Calculated properties

Within TM, PNSe (P32) is found to have a hole mass (harmonic mean over directions) of 0.842 m_e.
TaAl intermetallic (P213) (same cell size and shape as TaSi) was studied in LAK, where its calculated band gap equals 0.00 eV. As measured, unstrained TaAl (phase not stated) has a band gap of 0 eV (metallic, no gap).
Within r2SCAN, SiGe9 (R3m) (remark: doubtful) is found to have an electron effective mass of 0.05 electron masses.
Within LDA, the lithium magnesium aluminum oxide LiMgAlO3 (Imm2) (remark: doubtful: it includes the strain energy of another functional's geometry) is found to have a formation energy of -3.01 eV per atom.
Within r2SCAN, PdCuGa2 intermetallic (P4/mmm) (same cell size and shape as PdCuAl2) is found to have a density of states within about 0.2 eV of the Fermi level of 0.196 states/eV per atom, a Drude plasma energy (mean over directions) of 7.315 eV, a Drude plasma energy (in the basal plane) of 7.457 eV, a Drude plasma energy (along c) of 7.024 eV, a resistivity times mean free path, ρλ (mean over directions) of 11.31 10⁻¹⁶ Ω m² and a resistivity times mean free path, ρλ (in the basal plane) of 11.00 10⁻¹⁶ Ω m².
Within HSE06, Ta2CSb (P63/mmc) (remark: without LO-TO splitting) is found to have a highest zone-center phonon of 640 cm⁻¹.
Ti3MoCu2 intermetallic (P4/mmm) was studied in PBEsol, where its density of states within about 0.4 eV of the Fermi level equals 1.097 states/eV per atom.
Within SCAN+rVV10, CsRbK2BeAs2 (R3m) (remark: doubtful: it includes the strain energy of another functional's geometry) is found to have a formation energy of -0.51 eV per atom.
Within PBEsol, RhZn intermetallic (Pm-3m) is found to have an electron-phonon coupling constant λ of 0.194 and an electrons' mean free path at 300 K of 16.33 nm.
ZrTiCu (Imma) was studied in PBEsol, where its calculated band gap equals 0.00 eV.
Within HSE06, InZn intermetallic (Fd-3m) (remark: doubtful: it includes the strain energy of another functional's geometry) is found to have a formation energy of 0.19 eV per atom.
Nb2WCN2 (Pm) was studied in TM, where its volume equals 10.7 Å³ per atom.
Within HSE06, HfZr2Co3Zn3In3 (Imm2) ((001) biaxial strain, ε∥ = +1.5%, ε⊥ = 0) is found to have an energy relative to the unstrained cell of 6.176 meV/atom and a mean in-plane stress, positive in tension of 3.958 GPa.
BaSeBr (Immm) was studied in r2SCAN, where its hole mass (harmonic mean over directions) equals 1.985 m_e.
the beryllium zinc selenide BeZn3Se4 (Pm) was studied in r2SCAN+D3(BJ)-ATM (remark: doubtful: it includes the strain energy of another functional's geometry), where its formation energy equals -0.83 eV per atom.
Within rev-vdW-DF2, Ru4CuPtAl6 intermetallic (C2/m) is found to have a volume of 13.5 Å³ per atom.
Within HSE06, the calcium gold magnesium silicide CaAuMgSi2 (I-4m2) is found to have a density of states within about 0.2 eV of the Fermi level of 0.165 states/eV per atom, a shear modulus (Hill average) of 48.18 GPa, a Young's modulus (Hill average) of 119.7 GPa, an elastic constant C11 of 129.2 GPa, an elastic constant C12 of 44.53 GPa and an elastic constant C13 of 48.31 GPa.
Within SevenNet-0+D3(BJ) (machine-learned potential), YScCu2O2Te2 (P4mm) is found to have a formation energy of -1.81 eV per atom.
Within PBEsol, the tungsten niobium carbide WNb3C4 (P-6m2) is found to have a volume of 11.1 Å³ per atom.
Within rigid-ion Morse (force field), LiScSn2O6 (R3) (+1.2% uniaxial strain along [0001]) is found to have an energy relative to the unstrained cell of 1.078 meV/atom and a uniaxial stress, positive in tension of 2.509 GPa.
TaMoSi (Fmmm) was studied in r2SCAN, where its formation energy equals -0.44 eV per atom.
Within LAK, CdAl2S4 (cadmium thioaluminate) (I-4) (same cell size and shape as CdAl2Se4) is found to have a calculated smallest direct gap of 2.912 eV. Experiment gives CdAl2S4 (I-4) an optical gap of 3.94 eV (assuming a direct transition, at 85 K, from optical transmittance and reflectance, on a single crystal).
Within r2SCAN, ZnPbSnSe3 (P3m1) (remark: doubtful: it relaxed to a cell whose proportions differ from the given one's by over 8%) is found to have a volume of 27.2 Å³ per atom.
ordered Cd0.4Zn0.6S0.4Se0.6 (R3m) was studied in LDA, where its hole mass (harmonic mean over directions) equals 0.282 m_e.
Within r2SCAN, AgCu3Ga2 intermetallic (P3m1) (same cell size and shape as AgCu3Al2) is found to have a phonon-limited resistivity at 300 K of 7.8 μΩ cm.
the potassium copper carbide KCuC2 (P4/mmm) was studied in SCAN, where its calculated smallest direct gap equals 1.971 eV.
the barium scandium ruthenium oxide Ba2ScRuO6 (Fm-3m) was studied in HSEsol (remark: not the ground state), where its magnetic moment equals 0.30 μB per atom.
Within PBEsol, Ga3Al2N2P3 (I-4m2) is found to have an elastic constant C44 of 77.81 GPa, a Poisson's ratio (Hill average) of 0.269, a Vickers hardness (empirical estimate) of 9.317 GPa, a longitudinal speed of sound in a polycrystal of 6.994 km/s, a transverse speed of sound in a polycrystal of 3.932 km/s and an elastic Debye temperature of 517.2 K.
1T-niobium diselenide (P-3m1) (strained +1.8% in shear between [11-20] and [0001]) was studied in rVV10, where its lowest optical phonon at the zone centre (negative if imaginary) equals 139.9 cm⁻¹.
CdSiAsP (I212121) was studied in HSE06, where its calculated band gap equals 1.88 eV.
SrCoS2O8 (C2/m) (same cell size and shape as BaCoS2O8) was studied in HISS, where its calculated band gap equals 6.54 eV.
Within HSE06, In3AsS2 (C2/m) is found to have a volume of 22.5 Å³ per atom.